tetragonal TiNiSi4 (space group P4/mmm), +1.6% biaxial strain in the (100) plane, other dimensions held by r2SCAN meta-GGA => density of states within about 0.2 eV of the Fermi energy 0.360 states/eV per atom, direction-averaged Drude plasma frequency 3.924 eV, direction-averaged ρλ 16.52 10⁻¹⁶ Ω m², E_strained − E_unstrained 8.326 meV atom⁻¹, half-trace of the in-plane stress tensor (compression negative) 5.511 GPa
trigonal ordered Mg0.25Hg0.75S (space group P3m1) by DFT (PBEsol) => enthalpy of formation -0.48 eV per atom
LiTl4F5 (space group I4/m) by HSE06 hybrid DFT => theoretical band-gap energy 3.26 eV
rhombohedral CaCu4P2 (space group R-3m) by r2SCAN meta-GGA (remark: without LO-TO splitting) => ω_max(Γ) 289 cm-1
Ga2PbTe4 (space group C2/m) by DFT (PBEsol) => volume per atom 32.2 Å3/atom
orthorhombic CsAuZnSe2 (space group Cmme) by MACE-MPA-0 (machine-learned potential) => lowest q = 0 optical phonon frequency ν_opt (minus sign if imaginary) 30.55 cm-1
triclinic SrBO3 (space group P1) by SCAN+rVV10 (remark: doubtful) => hole conductivity effective mass (directional harmonic mean) 3.119 m_e
tetragonal YAu2Si2 (space group I4/mmm), on the lattice of YFe2Si2 by PET-OMAD-S (machine-learned potential) (remark: without LO-TO splitting) => ω_max(Γ) 732 cm-1
orthorhombic Si2GeS6 (space group Fdd2) by DFT-LDA => m_e* 0.85 m_e
tetragonal ordered InP0.8Sb0.2 (space group I-4m2), -3% biaxial strain in the (001) plane, other dimensions held by SCAN => theoretical E_g^dir 0.474 eV
trigonal ordered AlP0.5As0.5 (space group P3m1) by GFN1-xTB (tight binding) => volume per atom 21.5 Å3/atom
rhombohedral CaCdZn5Se7 (space group R3m) by DFT (PBEsol) => m_e* 0.11 m_e
SrZrPt2 (space group P4/mmm) by r2SCAN meta-GGA => enthalpy of formation -0.99 eV per atom
tetragonal YRh2NiB (space group P4/mmm), -1% uniaxial strain along [100] by PET-MAD-S 1.6 (machine-learned potential) => lowest q = 0 optical phonon frequency ν_opt (minus sign if imaginary) 63.46 cm-1
hexagonal Sc2Ni2GeSi (space group P-6m2) by DFT (PBEsol) => volume per atom 14.9 Å3/atom
GeCl2 (space group Pnma) by evGW@r2SCAN => theoretical band-gap energy 3.80 eV
monoclinic ordered PbS0.75Te0.25 (space group C2/m) by DFT (PBEsol) => enthalpy of formation -0.49 eV per atom
monoclinic RbK2TlBr4 (space group P2/m), +3.6% biaxial strain in the (001) plane by HSE06 hybrid DFT => theoretical E_g^dir 4.670 eV
monoclinic Hg3In3As2PSe3 (space group Cm), +1.5% biaxial strain in the (010) plane by r2SCAN meta-GGA => maximum first-shell bond length around phosphorus 2.587 Å, strain perpendicular to the (010) plane -1.268 %
orthorhombic Ca3CdO4 (space group Pmmm) by HSE06 hybrid DFT => theoretical E_g^dir 4.235 eV
hexagonal Pd3Al (space group P63/mmc) by HSE06 hybrid DFT => enthalpy of formation -0.77 eV per atom
A15 Mo3Al (space group Pm-3n) by r2SCAN meta-GGA => intrinsic resistivity at 300 K 21.6 μΩ cm; vs observed: resistivity 45.9 μΩ cm (293 K)
Cu4SnSiS6 (space group Cm), -3.6% biaxial strain in the (001) plane by DFT (PBEsol) => lowest q = 0 optical phonon frequency ν_opt (minus sign if imaginary) 62.93 cm-1
trigonal La3In2Al (space group P-3m1) by MACE-MPA-0 (machine-learned potential) => elastic stiffness c44 14.76 GPa, isotropic Poisson ratio (VRH) 0.336, isotropic aggregate V_P 3.370 km s⁻¹, polycrystalline shear wave velocity 1.673 km s⁻¹, Debye temperature (elastic) 180.3 K
hexagonal BaZnGe (space group P63/mmc) by DFT (PBEsol) => volume per atom 26.6 Å3/atom; vs observed: volume 27.68 Å³/atom (diffraction)
trigonal Sn3Se4Te2 (space group P-3m1), +1.6% uniaxial strain along [11-20], other dimensions held by HSE06+D3(BJ) => E_strained − E_unstrained 1.832 meV atom⁻¹, axial stress under uniaxial loading (tensile positive) 1.506 GPa
monoclinic Ag2CdSiSSe3 (space group Cm), +1% biaxial strain in the (001) plane by DFT (PBEsol) => E_strained − E_unstrained 0.760 meV atom⁻¹, half-trace of the in-plane stress tensor (compression negative) 0.504 GPa
orthorhombic PdPtSi2 (space group Pmn21) by LAK => density of states within about 0.2 eV of the Fermi energy 0.253 states/eV per atom
trigonal SnZn4Te5 (space group P3m1) by r2SCAN+rVV10 => enthalpy of formation -0.39 eV per atom
tetragonal KAuS2 (space group P4/mbm) by HSE06 hybrid DFT => volume per atom 25.5 Å3/atom
hexagonal TiRuGe (space group P-6m2) by SevenNet-l3i5 (machine-learned potential) => enthalpy of formation -0.57 eV per atom
tetragonal GaB2N2P (space group I-4m2) by PET-OMAD-S (machine-learned potential) => volume per atom 9.5 Å3/atom